DFT results

When trigonal In2CF2 (space group P-3m1) is calculated with TM, the theoretical E_gap is 0.00 eV. We ran vdW-DF3-opt2 on tetragonal Cs2PtH2 (space group I4/mmm) and found that its theoretical E_gap is 1.55 eV. We ran rVV10 on CaClI (space group C2/m) (+1.5% uniaxial strain along [001]) and found that its theoretical E_gap is 3.87 eV. We ran PBEsol+D3(BJ) on rhombohedral In5AlAs6 (space group R3) and found that its theoretical E_gap is 0.00 eV. We ran HSE12 on tetragonal Ac2SeSBr2 (space group P-4m2) and found that its theoretical E_gap is 4.11 eV. We ran HSE06 on PtS (space group P42/mmc) and found that its theoretical E_gap is 1.71 eV. Experimentally, it has a band gap of 0.64 eV (thermal gap). When tetragonal calcium carbide (CaC2) (space group P42/mnm) is calculated with DD-PBE0, the theoretical E_gap is 4.04 eV. When orthorhombic phosphorus trifluoride (PF3) (space group Ama2) is calculated with DD-RSH-CAM, the theoretical E_gap is 10.92 eV. We ran HSE06 on tetragonal Sr3Sc2O6 (space group I4/mmm) and found that its theoretical E_gap is 4.03 eV. When trigonal HfMoSi2C4 (space group P3m1) (+1% biaxial strain in the (0001) plane) is calculated with HSE03, the theoretical E_gap is 0.00 eV. We ran SCAN+rVV10 on orthorhombic CdSn2O5 (space group Cmcm) and found that its theoretical E_gap is 1.03 eV. When Na2POF5 (space group Imm2) is calculated with r²SCANh, the theoretical E_gap is 6.43 eV. When InGaO3 II (+1.6% biaxial strain in the (11-20) plane) is calculated with optPBE-vdW, the theoretical E_gap is 1.18 eV. Experiment gives unstrained InGaO3 (β-Ga2O3 type, C2/m) a band gap of 3.3 eV (approximate). When corundum vanadium sesquioxide (-1% biaxial strain in the (11-20) plane) is calculated with r2SCAN, the theoretical E_gap is 0.00 eV. In experiments on unstrained V2O3 (monoclinic, antiferromagnetic insulator, C2/c), the band gap is 0.75 eV (single crystal, optical conductivity). We ran r²SCAN+D3(BJ) on trigonal NbSnS2Se2 (space group P-3m1) and found that its theoretical E_gap is 0.00 eV. We ran HSE06 on cubic Ge3Sb4 (space group Fd-3m) and found that its theoretical E_gap is 0.00 eV.